Task: estimate the GGA-PBEsol result for a two-dimensional crystal of ordered SnMg0.5Cd0.5O2 (remark: doubtful: the cell and its end members may not have kept one structure).
Answer: mixing enthalpy ΔH_mix with respect to SnCdO2 and SnMgO2 in the same 2D structure 2.937 meV per atom

Q: What does GGA-PBEsol give for HfTi2N3 (space group P-3m1)?
A: The lattice parameter a is 3.054 Å and the lattice parameter c is 14.88 Å.

Task: estimate the DFT-LDA result for a two-dimensional crystal of SnPS3 (space group R-3) (1L).
Answer: electron affinity χ 4.20 eV

Task: estimate the PET-OMat-S (machine-learned potential) result for a two-dimensional crystal of MoSeTe (space group P63mc) (1L) (remark: doubtful: it includes the strain energy of another functional's geometry).
Answer: E_form -0.46 eV per atom

Task: estimate the GGA-PBE result for RuNiSi2 (space group P21).
Answer: bulk modulus B0 210 GPa

Task: estimate the r2SCAN meta-GGA result for a (110)-oriented Fe3Ni2 surface (space group I4/mmm) (5.3 Å thin film).
Answer: electronic density of states near the Fermi level (within about 0.2 eV) 1.034 states/eV per atom, spin polarization near the Fermi level -67.07 % and maximum local spin moment 3.187 μ_B

Measurements on NiF2 (P42/mnm) find a band gap of 9.0 eV.
Task: estimate the GGA-PBEsol result for rutile NiF2 (space group P42/mnm).
Answer: computed largest energy gap near the Fermi level 1.104 eV and computed energy gap between occupied and unoccupied states 1.104 eV

Task: estimate the SevenNet-0 (machine-learned potential) result for ordered Mg0.6Hg0.4S0.4Te0.6 (space group Cm).
Answer: bulk modulus B0 38 GPa

Q: What does r2SCAN meta-GGA give for a sheet of TaMoS4?
A: The E_vac − EF is 6.13 eV.

Task: estimate the PBE+D3(BJ)+U result for Cu_{Zn} in ordered Mg0.25Zn0.75O (space group P-43m) (16.7% Cu-doped).
Answer: total spin moment per cell 1 μ_B and maximum local spin moment 0.814 μ_B

Q: What does rev-vdW-DF2 give for a sheet of CdMnCl4 (space group C2/m) (1 layer)?
A: The mean NN distance is 2.559 Å, the z_max − z_min of the atomic positions is 2.889 Å, the lattice parameter a is 3.744 Å and the b lattice parameter is 6.522 Å.

Task: estimate the GGA-PBEsol result for a neutral Ti vacancy in TiNb2TaSi4 (space group Pmm2) (32-atom cell, from the pure elements).
Answer: defect formation energy 2.36 eV

Q: What does GGA-PBE give for W4Re (space group C2/m)?
A: The min. internuclear distance is 2.717 Å.

Q: What does GGA-PBEsol give for O_{F} in CaCrF4 (space group I4/mcm) (site fraction 1/16)?
A: The substitution energy is 0.83 eV.

Task: estimate the GGA-PBEsol result for a slab cut parallel to the (110) plane of CuGaAl (around 8 angstroms thick, outermost aluminum swapped out for silicon).
Answer: E_vac − EF 4.74 eV

Measurements on SiO2 (P3221) find a formation enthalpy of -910.9 kJ/mol (low quartz (α-quartz), 298 K).
Task: estimate the r2SCAN meta-GGA result for α-quartz SiO2 (remark: doubtful: it includes the strain energy of another functional's geometry).
Answer: E_form -3.06 eV per atom

Q: What does GGA-PBE give for ordered Ga0.6Al0.4P0.2As0.8 (space group R3m)?
A: The c13 is 30.73 GPa, the c33 is 137.2 GPa and the c44 is 36.89 GPa.

Q: What does r2SCAN meta-GGA give for a (11-20)-oriented NaFeO2 surface (space group R-3m) (8.6 Å thin film) (remark: doubtful)?
A: The E_vac − EF is 3.33 eV.

Q: What does MACE-MPA-0 (machine-learned potential) give for h-ZrRuP (space group P-62m)?
A: The volume per atom is 15.4 Å3/atom.

Task: estimate the revTPSS result for H4MnO2BrCl (space group Cm) (remark: not the ground state).
Answer: magnetic moment 0.56 μB per atom

Task: estimate the r2SCAN meta-GGA result for spinel Cd2SnO4 (remark: doubtful: it includes the strain energy of another functional's geometry).
Answer: E_form -1.46 eV per atom

Task: estimate the revPBE result for a (11-20)-oriented AuYS2 surface (space group P3m1) (6.6 Å thin film) (remark: doubtful: the cells may differ in a second way, such as a distortion that only some of them made, so their differences needn't come from the stated change).
Answer: computed band gap 0.61 eV

Experimentally, ScGa (Cmcm) has a volume of 19.98 Å³/atom (diffraction).
Q: What does GGA-PBE give for ScGa (space group Pm-3m)?
A: The volume per atom is 18.9 Å3/atom.

Task: estimate the GGA-PBE result for a (10-10)-oriented CuNiTe2 surface (space group P-3m1) (7.2 Å thin film).
Answer: computed band gap 0.00 eV

Task: estimate the GGA-PBEsol result for Hf5NbN6 (space group C2/m).
Answer: min. internuclear distance 2.193 Å

Task: estimate the PET-MAD-S 1.6 (machine-learned potential) result for NbV2C3 (space group Immm).
Answer: GH 144.4 GPa, Young's modulus E in the Hill approximation 363.0 GPa, maximum zone-centre phonon frequency ω_max of the modelled cell 617.6 1/cm, mixing energy relative to NbC and VC in the Fm-3m structure 31.64 meV per atom, Poisson's ratio from the Hill-averaged bulk and shear moduli 0.257 and longitudinal sound speed in the polycrystalline material 8.245 km s⁻¹

Task: estimate the WC result for F_{H} (14-fold site) in La2H5 (space group I41/amd) (10% F-doped).
Answer: electronic density of states near the Fermi level (within about 0.4 eV) 0.177 states/eV per atom

Task: estimate the r2SCAN meta-GGA result for a (110)-oriented Nb2TaCN2 surface (space group I4mm) (4.4 Å thin film).
Answer: electronic density of states near the Fermi level (within about 0.2 eV) 0.471 states/eV per atom

Task: estimate the GGA-PBEsol result for v_{Se}⁰ in a sheet of WSe2 (36-atom simulation cell).
Answer: IP 5.17 eV

Task: estimate the r2SCAN meta-GGA result for a (010)-oriented NiAsP surface (space group Pca21) (16.7 Å thin film).
Answer: surface energy per unit area 0.88 J/m2

Task: estimate the DFT-LDA result for a (111)-oriented TiGa3 surface (space group Pm-3m) (9.1 Å thin film).
Answer: E_vac − EF 4.37 eV

Q: What does r2SCAN meta-GGA give for a slab cut parallel to the (001) plane of ZnPt (thickness t ≈ 7 Å)?
A: The computed band gap is 0.00 eV.